## Ba$_{3}$MnO$_{4}$F (space group C2/c)
PBE+U results
cell volume per atom: 18 Å3/atom

## Al$_{5}$GaAs$_{6}$ (aluminum gallium arsenide) (space group P31m)
PET-MAD-S 1.6 (machine-learned potential) results
cell volume per atom: 23 Å3/atom

## δ-tantalum mononitride
DFT-r2SCAN results
cell volume per atom: 11 Å3/atom
measured: TaN (P6/mmm): volume = 11.28 Å³/atom (diffraction)

## Li$_{8}$HfO$_{6}$ (lithium hafnium oxide) (space group R$\bar{3}$), +1% biaxial strain in the (0001) plane
PET-OMat-S (machine-learned potential) results
cell volume per atom: 9 Å3/atom

## Mg$_{2}$TiGeO$_{6}$ (space group R3)
DFT-PBEsol results
cell volume per atom: 10 Å3/atom

## K$_{2}$PtH$_{4}$ (potassium platinum hydride) (space group I4/mmm), -2.4% uniaxial strain along [100]
DFT-PBE results
cell volume per atom: 19 Å3/atom

## RuCo2NiSi8 (space group Cmmm), at 5 GPa
CHGNet 0.3.0 (machine-learned potential) results
remark: doubtful: it relaxed to a cell whose proportions differ from the given one's by over 8%
cell volume per atom: 13 Å3/atom

## CaZnGeSe3 (space group P-6)
DFT-r2SCAN results
cell volume per atom: 25 Å3/atom

## ordered Sn$_{0.25}$Si$_{0.25}$Ge$_{0.5}$ (space group P3m1), P3m1 order with 75% unlike pairs
PET-OMat-S (machine-learned potential) results
cell volume per atom: 26 Å3/atom

## In2PI (space group R3m), at 1 GPa
MACE-MPA-0+D3(BJ) (machine-learned potential) results
cell volume per atom: 30 Å3/atom

## Ge3Si (space group P-4m2)
GFN1-xTB (tight binding) results
cell volume per atom: 24 Å3/atom

## platinum, at 3 GPa
MACE-MPA-0 (machine-learned potential) results
cell volume per atom: 16 Å3/atom
measured: Pt (Fm-3m) at ambient pressure: volume = 15.09 Å³/atom (diffraction)